Calculations on AgCuAl₄ (#123) with PET-OMAD-S (machine-learned potential) yield a V/N of 17 Å3/atom.
With AM05, we obtain for NiH (#225) a V/N of 6 Å3/atom.
Calculations on Al₃PAsSb (#156) with DFT-PBE yield a V/N of 25 Å3/atom.
With MACE-MPA-0 (machine-learned potential), we obtain for Mg3CdZn4Se8 (Pm) a V/N of 26 Å3/atom.
Calculations on Cd2SnGeO6 (R3) with PET-OMAD-S (machine-learned potential) yield a V/N of 11 Å3/atom.
Calculations on NaLiS₂ (#194) (ε_biax = -1.5% in the (0001) plane) with PET-OMAD-S (machine-learned potential) yield a V/N of 19 Å3/atom.
Calculations on SiS2-type BeBr₂ (-2.4% strain applied along the [001] axis) with DFT (LDA) yield a V/N of 24 Å3/atom. Experiment gives unstrained BeBr2 (Ibam) a volume of 26.77 Å³/atom (diffraction).
Calculations on RuNi₂Si₆ (#164) with PET-OMat-S (machine-learned potential) yield a V/N of 14 Å3/atom.
With PET-MAD-S 1.6 (machine-learned potential), we obtain for B20 RuGe (-1% strain applied along the [110] axis) a V/N of 14 Å3/atom.
Calculations on IrCS₄ (#14) (+1.5% strain applied along the [100] axis) with DFT-PBEsol yield a V/N of 18 Å3/atom.
With r2SCAN+D3(BJ), we obtain for Li₄Ga₄SSe₇ (#156) a V/N of 20 Å3/atom.
With DFT-PBEsol, we obtain for MgZnAl₄O₈ (#216) a V/N of 10 Å3/atom.
Calculations on Sb₂Se₂Te (#160) (ε_biax = +1% in the (0001) plane) with PBE+D3(BJ) yield a V/N of 28 Å3/atom. Experiment gives unstrained Sb2Se2Te (R3m) a volume of 28.79 Å³/atom (diffraction).
With MACE-MPA-0 (machine-learned potential), we obtain for RuCo₁₁ (#25) (ε_biax = -1% in the (001) plane) a V/N of 11 Å3/atom.
Calculations on Si₃P₄ (#159) with PET-MAD-S 1.6 (machine-learned potential) yield a V/N of 21 Å3/atom.
With MACE-MPA-0 (machine-learned potential), we obtain for AlIn₃SbN₃ (#160) a V/N of 18 Å3/atom.